How well do first-principles methods describe C7H11N3O3 (P-1)?

Volume. Calculations give 8.56 Å³/atom with r2SCAN+rVV10. Measurements give 8.89 Å³/atom (90 K, diffraction).